Simulation summary

CdHfO3 (cadmium hafnium oxide) [R-3, #148], (10-10) biaxial strain, ε = +2.4% | HSE06 | computed band gap 4.32 eV
Ti4S7Te [R3m] | HSE06 | computed band gap 0.44 eV
Mg-Cu-Al compound MgCuAl [P-62m, #189] | MS1 | computed band gap 0.00 eV
Ta-Sn compound TaSn [P6/mmm, #191] | HSE06 | computed band gap 0.00 eV
Rb2ZnO2 [Ibam] | evGW0@r²SCAN | computed band gap 4.17 eV
In2GaAl2Sb5 (indium gallium aluminum antimonide) [R3m, #160] | r²SCAN+D3(BJ)-ATM | computed band gap 0.26 eV
K2PdS2 [Immm] | WC | computed band gap 0.98 eV
L12 VPd3, under uniaxial strain of +2.25% in the [111] direction | HSE06 (remark: not the ground state) | computed band gap 0.00 eV
A15 V3Au [Pm-3n], -1.6% biaxial strain in the (110) plane | HSE06 | computed band gap 0.00 eV; vs experiment: unstrained V3Au (A15, Pm-3n): band gap = 0 eV (a metal, no gap)
GaAlO3 (gallium aluminum oxide) [R3m, #160], under an applied pressure of 2 GPa | MS-PBEl | computed band gap 3.05 eV; vs experiment: GaAlO3 (alloy, R-3c): band gap = 6.45 eV (film, XPS energy-loss onset)
Na2HgO2 [I4/mmm], -1% uniaxial strain along [100] | rVV10 | computed band gap 1.62 eV
Co-Pt-Ni compound CoPtNi [Imm2, #44] | HSE06 | computed band gap 0.00 eV
Mn-Fe-Pt-Ni compound MnFePt2Ni8 [C2/m, #12] | HSE06 | computed band gap 0.00 eV
VW2C2 (vanadium tungsten carbide) [Immm, #71] | HSE12s+SOC | computed band gap 0.00 eV
CsKH2S2 [Pm, #6], (100) biaxial strain, ε = +2% | HSE06 | computed band gap 3.99 eV
Cs3K2AgSb2 (cesium potassium silver antimonide) [R-3m, #166], (0001) biaxial strain, ε = -3% | LDA | computed band gap 1.34 eV
BiPTe2Br2 [Pm, #6] | evGW@r²SCAN | computed band gap 1.12 eV
Al3InSnO8 (aluminum indium tin oxide) [Cm, #8] | HSE06 | computed band gap 4.71 eV
MgAuP [P4/nmm] | HSE06 | computed band gap 0.00 eV
Ta3NbN4 [Pmm2] | PBEsol | computed band gap 0.00 eV
LaInO3 [P63/mmc], +2.4% biaxial strain in the (0001) plane, other dimensions held | mTASK | computed band gap 3.64 eV
NaBO2 [Cmc21, #36] | WC | computed band gap 4.41 eV
CaAgI2Br [C2] | DD-RSH-CAM | computed band gap 4.34 eV
Sr-Mg compound Sr5Mg [P-62m, #189] | HISS+SOC | computed band gap 0.00 eV